First-principles data

## Ni₃PtSi₄ in Pm, No. 6
DFT (PBEsol) results
volume: 13 Å³ per atom

## graphite (carbon) in P6₃/mmc, No. 194
rev-vdW-DF2 results
volume: 9 Å³ per atom
measured: volume 8.82 Å³/atom (diffraction)

## Al₄Mg₃N₈Zn₃ in C2, No. 5
DFT (PBEsol) results
volume: 11 Å³ per atom

## PdNiSi2 in P21/m
DFT (PBE) results
volume: 14 Å³ per atom

## ThP (thorium monophosphide) in Pm-3m, No. 221
r2SCAN+D4 results
volume: 22 Å³ per atom
measured: ThP (Fm-3m): volume 24.80 Å³/atom (diffraction)

## LiNbO₃ (LN) in C2/m, No. 12
DFT (PBEsol) results
volume: 12 Å³ per atom
measured: LiNbO3 (R3c): volume 10.62 Å³/atom (293 K, diffraction)

## H₄Li₃Na in Pm-3m, No. 221
PW91 results
volume: 10 Å³ per atom

## CoFe₃Ni₂ in C2/m, No. 12
SevenNet-0 (machine-learned potential) results
volume: 11 Å³ per atom

## Br₈HfZr in P2, No. 3
optB88-vdW results
volume: 32 Å³ per atom

## PtPd2Ni3Si3 in Amm2
DFT (PBE) results
volume: 13 Å³ per atom

## wurtzite gallium(III) phosphide
PET-OMAD-S (machine-learned potential) results
volume: 20 Å³ per atom
measured: GaP (F-43m): volume 20.24 Å³/atom (diffraction)

## CuLiS in P4₂/mmc, No. 131
DFT (PBEsol) results
volume: 14 Å³ per atom

## CoP (cobalt monophosphide) in Pnma, No. 62
DFT (PBEsol) results
volume: 11 Å³ per atom
measured: volume 11.66 Å³/atom (diffraction)

## MnAs in Pnma
DFT (PBEsol) results
volume: 14 Å³ per atom

## TlBiS₂ (thallium bismuth sulfide) in R-3m, No. 166
DFT-LDA results
volume: 26 Å³ per atom
measured: volume 26.59 Å³/atom (295 K, diffraction)

## BaO₆SrTiZr in F-43m, No. 216
PBEsol+U results
volume: 13 Å³ per atom

## BiBrHgZn in P3m1, No. 156
DFT (PBE) results
volume: 35 Å³ per atom

## PbHfO₃ (lead hafnate) in Pnma, No. 62
DFT (PBEsol) results
volume: 14 Å³ per atom
measured: PbHfO3 (Pbam): volume 14.10 Å³/atom (100 K, diffraction)

## Cs₂NaS₄Ta in Fddd, No. 70
DFT (PBEsol) results
volume: 35 Å³ per atom

## Ga2AlBP4 in Cm
PET-MAD-S 1.6+D3(BJ) (machine-learned potential) results
volume: 18 Å³ per atom

## Pb₄S₃Se in R-3m, No. 166
DFT-LDA results
volume: 25 Å³ per atom

## CaGe₂MgSi₂ in R3m, No. 160
DFT (PBEsol) results
volume: 21 Å³ per atom

## Ba₂O₆PbTi in P4mm, No. 99
DFT (PBE) results
volume: 15 Å³ per atom

## L12 TiPd3 in Pm-3m
MEAM (force field) results
volume: 15 Å³ per atom
measured: volume 13.94 Å³/atom (diffraction)

## Al₃BGaIn₄N₁₂Sc₃ in P3, No. 143
DFT (PBEsol) results
volume: 12 Å³ per atom

## HfZr2Ni3Al3 in Amm2
PET-OMat-S (machine-learned potential) results
volume: 16 Å³ per atom

## hydrophilite (calcium chloride)
DFT (PBE) results
volume: 29 Å³ per atom
measured: volume 28.09 Å³/atom (diffraction)

## MoS₄W in Pm, No. 6
PBE+D3(BJ) results
volume: 17 Å³ per atom

## Ni2In3 in P-3m1
DFT (PBEsol) results
volume: 17 Å³ per atom
measured: volume 17.65 Å³/atom (diffraction)

## ZrHfTi2O8 in Pm
DFT (PBE) results
volume: 19 Å³ per atom

## CdMgO₄Zn₂ in Amm2, No. 38
DFT (PBE) results
volume: 14 Å³ per atom

## HgKSb in P-6m2, No. 187
DFT (PBE) results
volume: 37 Å³ per atom